Calculated properties

compound & space group & system & method & result & observed \\
\hline
Ag2ZnSnS4 & I-42m & - & PBE & formation energy -0.38 eV/atom & - \\
Y5Sc3O12 & P-1 & - & r²SCAN & net magnetic moment 0.00 μB/atom & - \\
cubic barium calcium tungstate & - & - & r2SCAN+U & formation energy -3.07 eV/atom & - \\
CuLi$_2$N & #164 & - & HSE06 with spin-orbit coupling & band gap with spin-orbit coupling in HSE06 0.39 eV; spin splitting at the valence edge in HSE06 0.000 meV; Rashba coefficient of the valence edge in HSE06 0.00 eV Å; spin splitting at the conduction edge in HSE06 0.000 meV; Rashba coefficient of the conduction edge in HSE06 0.00 eV Å; valley splitting of the valence edge in HSE06 0.000 meV & - \\
CuLiS & #129 & - & PBEsol, quasi-harmonic to first order & mean linear thermal expansion at 300 K by PBEsol 28.0 10⁻⁶/K; mean Grüneisen parameter at 300 K by PBEsol 1.95; thermal pressure coefficient at 300 K by PBEsol 5.38 MPa/K & - \\
Ba2GdWO6 & R-3 & - & r2SCAN+U & theoretical band gap 1.08 eV & - \\
Cr$_2$O$_8$SrTl$_2$ & #166 & - & HSE06 & theoretical least direct gap 3.59 eV & - \\
BiH$_3$La$_2$ & #140 & - & r2SCANh & volume 19.3 Å³/atom & - \\
ZnFeGaO4 & Imma & - & r2SCAN+U & formation energy -1.90 eV/atom & - \\
LuMnN$_2$ & #122 & - & r²SCAN & volume 12.2 Å³/atom & - \\
LaSnSbP & P4/nmm & - & PBE & theoretical band gap 0.00 eV & - \\
CrH$_2$Li$_3$O$_2$ & #65 & - & PBE0 & largest atomic moment 2.22 μB; magnetisation 0.00 T; lead of parallel spins over the best other order -37 meV per magnetic atom & - \\
PrMn$_{2}$Sb$_{3}$O$_{12}$ & P3 & - & r2SCAN+U & formation energy -2.07 eV/atom & - \\
BRh$_3$Sc & #8 & no spin & r²SCAN & volume 13.6 Å³/atom & BRh3Sc (Pm-3m): volume = 13.56 Å³/atom (diffraction) \\
AsBa$_3$O$_8$Ta & #160 & - & r²SCAN & volume 16.7 Å³/atom & - \\
CdO$_6$V$_2$Zn & #2 & - & r²SCAN & largest atomic moment 0.71 μB; magnetisation 0.18 T; lead of parallel spins over the best other order 1 meV per magnetic atom & - \\